With r2SCAN+rVV10, we obtain for a BaBi3(111) slab (Pm-3m) a work function of 3.44 eV.
With r2SCAN, we obtain for a calcium magnesium silicide(102) slab (Pnma) a work function of 3.00 eV.
Calculations on a Cs2Ni3Sn5(0001) slab (R-3m) (no spin) with PBE yield a work function of 1.83 eV.
Calculations on a SrNiSi(101) slab (Pnma) (no spin) with r2SCAN yield a work function of 2.40 eV.
With PBE, we obtain for a platinum digermanide(011) slab (Pnnm) a work function of 4.39 eV.
Calculations on a ThCr2Si2-type BaNi2As2(001) slab (no spin) with PBE yield a work function of 1.32 eV.
With r2SCAN, we obtain for a MgPd2Sb(111) slab (Fm-3m) a work function of 4.75 eV.
Calculations on a BaY3Pb2(001) slab (P4/nmm) with PBE yield a work function of 1.65 eV.
With r2SCAN, we obtain for a NaHf4P5(001) slab (C2/m) a work function of 2.90 eV.
Calculations on a BaNi2Si2(001) slab (I4/mmm) (no spin) with PBE yield a work function of 1.39 eV.
Calculations on an Er2Pt(001) slab (Pnma) with r2SCAN yield a work function of 2.89 eV.
Calculations on the (310) surface of NiBe (Pm-3m) (no spin) with r2SCAN yield a work function of 4.38 eV.
Calculations on a KNi12B6(13-41) slab (R-3m) (no spin) with r2SCAN yield a work function of 4.44 eV.
Calculations on an α-thorium(211) slab with PBE yield a work function of 3.31 eV. Experiment gives Th (fcc (α-Th), Fm-3m) a work function of 3.4 eV.
Calculations on an IrGa(110) slab (P213) with r2SCAN yield a work function of 4.91 eV.
With PBE, we obtain for a LaY3(111) slab (Pm-3m) a work function of 3.20 eV.
Calculations on a ReIr(001) slab (Pmma) with r2SCAN yield a work function of 5.11 eV.
Calculations on an AlB2-type ytterbium diboride(11-20) slab with PBE yield a work function of 2.78 eV.
With PBE, we obtain for a NiAs-type IrSn(11-20) slab a work function of 4.65 eV.
With r2SCAN, we obtain for a fcc copper(311) slab a work function of 4.47 eV. In the lab, it shows a work function of 4.42 eV ((311) face).
With r2SCAN+rVV10, we obtain for a BaAgP(001) slab (P4/nmm) a work function of 1.70 eV.
Calculations on a Nd3Cu4Ge4(114) slab (Immm) with r2SCAN yield a work function of 3.75 eV.
Calculations on a C16 Zr2Fe(110) slab (no spin) with PBE yield a work function of 3.41 eV.
Calculations on a LaNiGe2(110) slab (Cmcm) (no spin) with r2SCAN yield a work function of 2.95 eV.
Calculations on a beta-lanthanum metal(111) slab with r2SCAN yield a work function of 3.23 eV. Experimentally, La (P63/mmc) has a work function of 3.5 eV (photoelectric measurement).
With r2SCAN, we obtain for a LaPd2Ga(201) slab (Pnma) a work function of 3.56 eV.
Calculations on the (010) surface of CaPtAl2 (Cmcm) with PBE yield a work function of 2.58 eV.
Calculations on a BaNiGe(100) slab (Pnma) (no spin) with r2SCAN yield a work function of 2.70 eV.
Calculations on a CaLaSi(11-22) slab (P63/mmc) with r2SCAN yield a work function of 2.63 eV.
Calculations on a BaPd2Ge2(101) slab (I4/mmm) with r2SCAN+rVV10 yield a work function of 4.19 eV.
With r2SCAN+rVV10, we obtain for a Mo5B2Sb(001) slab (I4/mcm) a work function of 4.55 eV.
Calculations on a B2 IrAl(110) slab (Pm-3m) with PBE yield a work function of 5.02 eV.